First-principles data

lead oxide PbO$_{2}$ (I4/m, no. 87), [110] axis strained uniaxially by -4.5% by DFT-PBEsol → calculated lowest direct bandgap 0.552 eV
Ba$_{4}$TeSe$_{3}$ (R$\bar{3}$m, no. 166) by AM05 → direction-averaged hole mass m$_{h}$ (harmonic mean) 0.596 m_e
Au$_{2}$SiS$_{3}$ (Cmc2$_{1}$, no. 36) by LAK → calculated VBM–CBM gap 1.84 eV
Cu$_{2}$GeS$_{3}$ (Imm2, no. 44), [001] axis strained uniaxially by +2.4% by DFT-HSE06 → calculated lowest direct bandgap 0.792 eV, strain energy 1.953 meV per atom, longitudinal stress in uniaxial tension (+) or compression (−) 1.420 GPa [expt.: unstrained Cu2GeS3 (Cc): band gap = 1.59 eV (exciton photoluminescence)]
Ti-Ru-Au-Pt compound TiRuAuPt (Pmmm, no. 47) by BEEF-vdW → mean atomic volume 15.6 Å³/atom
Na$_{2}$ScSbS$_{4}$ (P2/m, no. 10) by DFT-PBEsol → static dielectric constant κ 26.5
barium sodium nitride BaNaN (I4mm, no. 107) by revM11 → calculated lowest direct bandgap 6.072 eV
cerium zirconium palladium antimonide CeZrPd$_{2}$Sb$_{2}$ (C2/m, no. 12), [11$\bar{2}$0] axis strained uniaxially by -1.5% by DFT-HSE06 → magnetization M 0.02 μB/atom
fergusonite LaNbO$_{4}$, (001) biaxial strain, ε = +2.4% by PET-OMAD-S (machine-learned potential) → strain energy 4.822 meV per atom, ⟨σ$_{∥}$⟩ (tension positive) 1.228 GPa
Ta$_{2}$Sn$_{2}$S$_{7}$Se (P3m1, no. 156), [11$\bar{2}$0] axis strained uniaxially by +1.5% by rVV10 → average DOS within approximately ±0.4 eV of the Fermi level 0.357 states/eV per atom, strain energy 1.761 meV per atom, longitudinal stress in uniaxial tension (+) or compression (−) 1.673 GPa
Hf-Rh-Cu compound Hf$_{3}$Rh$_{2}$Cu (P4/mmm, no. 123) by DFT (LDA) → average DOS within approximately ±0.4 eV of the Fermi level 0.778 states/eV per atom
Hf$_{2}$ZrSSe$_{5}$ (Cm, no. 8), (001) biaxial strain, ε = +1% by mTASK → calculated lowest direct bandgap 2.241 eV
Bi$_{2}$O$_{2}$Te (I4/mmm, no. 139), (110) biaxial strain, ε = +1.6% by DFT-r2SCAN → strain perpendicular to the (110) plane -0.931 %
GeSi$_{5}$C$_{5}$Sn (P3m1, no. 156), at a pressure of 20 GPa by rMS-RPBEl → mean atomic volume 11.5 Å³/atom
GaB$_{4}$As$_{3}$PSb (P1, no. 1) by DFT-PBEsol → direction-averaged hole mass m$_{h}$ (harmonic mean) 0.228 m_e, Voigt–Reuss–Hill shear modulus 97.46 GPa, Young's modulus (Voigt–Reuss–Hill average) 229.8 GPa, highest phonon frequency at q = 0 for the cell used in the calculation 698.4 cm⁻¹, ΔE$_{mix}$ vs. I$\bar{4}$ GaB$_{4}$P$_{4}$Sb and I$\bar{4}$ GaB$_{4}$As$_{4}$Sb 1.466 meV per atom, isotropic Poisson ratio (VRH) 0.179
zinc silicide Zn$_{5}$Si (P$\bar{6}$2m, no. 189) by DFT-PBEsol → ρ × λ parallel to the c axis 6.416 10⁻¹⁶ Ω m²
strontium magnesium palladium germanide SrMgPdGe$_{2}$ (I$\bar{4}$m2, no. 119) by DFT-r2SCAN → average DOS within approximately ±0.2 eV of the Fermi level 0.311 states/eV per atom
Mo$_{2}$SiGe$_{3}$ (Amm2, no. 38) by PET-MAD-S 1.6 (machine-learned potential) → ΔE$_{f}$ -0.16 eV per atom
Mg-Y-Au-Hg compound MgYAu$_{2}$Hg$_{2}$ (P$\bar{3}$m1, no. 164) by mBEEF → ΔE$_{f}$ -0.59 eV per atom
PbSi$_{3}$CGe$_{3}$ (Amm2, no. 38) by DFT-HSE06 → lowest zone-center optical phonon frequency (negative if imaginary) 52.99 cm⁻¹
calcium selenide CaSe$_{2}$ (C2/c, no. 15), with the lattice vectors of SrSe$_{2}$ by DFT-HSE06 → calculated VBM–CBM gap 1.44 eV
Zn-Hg-Al compound ZnHgAl (P4/nmm, no. 129) by DFT-PBEsol → calculated VBM–CBM gap 0.00 eV
Ta-Co compound Ta$_{2}$Co (I4/mcm, no. 140), (001) biaxial strain, ε = -3% by EAM (force field) (remark: without LO-TO splitting) → highest-frequency Γ mode without LO–TO splitting 287 cm⁻¹
LuScGe2O7 (C2) by DFT-r2SCAN → ΔE$_{f}$ -2.80 eV per atom
scandium aluminum nitride Sc$_{5}$AlN$_{6}$ (P2/m, no. 10) by DFT-HSE06 → calculated VBM–CBM gap 1.17 eV
L12 TaRh3 (Pm-3m), +2.4% uniaxial strain along [001], other dimensions held by PET-OMAD-S (machine-learned potential) (remark: without LO-TO splitting) → highest-frequency Γ mode without LO–TO splitting 215 cm⁻¹
PrSF (P4/nmm, no. 129) by DFT-PBEsol → mean atomic volume 17.3 Å³/atom [expt.: volume = 18.06 Å³/atom (diffraction)]
strontium barium sulfide Sr$_{4}$BaS$_{5}$ (I4/mmm, no. 139) by PET-MAD-S 1.6 (machine-learned potential) → lowest zone-center optical phonon frequency (negative if imaginary) 49.47 cm⁻¹, lattice thermal conductivity (κ$_{xx}$ + κ$_{yy}$ + κ$_{zz}$)/3 at 300 K 6.493 W m-1 K-1, phonon thermal conductivity perpendicular to the c-axis at 300 K 7.300 W m-1 K-1, directionally averaged lattice thermal conductivity at 300 K without isotope scattering 6.529 W m-1 K-1
In4N3Sb (P3m1) by DFT-r2SCAN → lowest zone-center optical phonon frequency (negative if imaginary) 25.61 cm⁻¹
Mg$_{5}$S$_{2}$Se$_{3}$ (Imm2, no. 44) by DFT-PBEsol → lowest zone-center optical phonon frequency (negative if imaginary) 51.46 cm⁻¹, average high-frequency dielectric constant 4.529, orientationally averaged refractive index in the long-wavelength limit 2.128
Cs2Ga2SeTe3 (C2) by DFT-PBEsol → lowest zone-center optical phonon frequency (negative if imaginary) 27.10 cm⁻¹, average high-frequency dielectric constant 6.784, orientationally averaged refractive index in the long-wavelength limit 2.605
sodium calcium lanthanum bromide NaCaLaBr$_{6}$ (P3, no. 143), under biaxial strain of -2.25% in the (11$\bar{2}$0) plane, other dimensions fixed by r2SCAN+SOC → strain energy 7.548 meV per atom, ⟨σ$_{∥}$⟩ (tension positive) -2.011 GPa